V2N (I41/amd) was studied in DFT (PBEsol), where its computed band gap Eg equals 0.00 eV.
Within HSE06@PBE, a (001) slab of scheelite HfGeO4 (t_film = 10.5 Å) is found to have a computed band gap Eg of 5.61 eV.
Within r2SCAN meta-GGA, orthorhombic Ta3AlCN3 (Pmm2, no. 25) is found to have a computed band gap Eg of 0.00 eV.
A sheet of PbO was studied in HSE06@PBE, where its computed band gap Eg equals 3.53 eV.
Within DFT (PBE), a (11-20) slab of rhombohedral Ga2GeTe (R3m, no. 160) (t_film = 4.2 Å) is found to have a computed band gap Eg of 1.23 eV.
Within DFT (PBE), a (111) film of Nb (about 8 Å thick) is found to have a computed band gap Eg of 0.00 eV.
Within DFT-LDA, Y2O3 (R-3c) is found to have a computed band gap Eg of 4.36 eV. In the lab, Y2O3 (cubic, Ia-3) shows a band gap of 5.6 eV.
A (11-20) slab of trigonal ordered Mg0.5Zn0.5O (P3m1, no. 156) (t_film = 8.2 Å) was studied in DFT-LDA, where its computed band gap Eg equals 1.90 eV. When Mg0.5Zn0.5O (alloy, P63mc) is measured, the band gap is 4.5 eV (film).
Within PBE+D3, the (001) surface of K4NaCl5 (I4/m) (12.3 Å film) is found to have a computed band gap Eg of 5.01 eV.
HfZr3O8 (P1) was studied in revPBE, where its computed band gap Eg equals 3.66 eV.
Within DFT-LDA, monoclinic In2GaP3 (Cm, no. 8) is found to have a computed band gap Eg of 0.75 eV.
A (11-20) slab of trigonal ordered ZnS0.5Te0.5 (P3m1, no. 156) (t_film = 4.0 Å) was studied in HSE06@PBE, where its computed band gap Eg equals 3.88 eV. In experiments on bulk ZnS0.5Te0.5 (alloy), the band gap is 2.36 eV.
Within PBE0@PBE, tetragonal CdPbO2 (P4mm, no. 99) is found to have a computed band gap Eg of 3.10 eV.
A (100) slab of tetragonal HfSiO4 (P-42_1m, no. 113) (t_film = 4.5 Å) was studied in HSE06 hybrid DFT, where its computed band gap Eg equals 6.76 eV. Measurements on bulk HfSiO4 (amorphous) find a band gap of 6.0 eV.
Within HSE06@PBE, tetragonal NaLiAsPN4 (I-4, no. 82) is found to have a computed band gap Eg of 5.47 eV.
monoclinic NaOH (P2_1/m, no. 11) was studied in HSE06@PBE, where its computed band gap Eg equals 4.83 eV.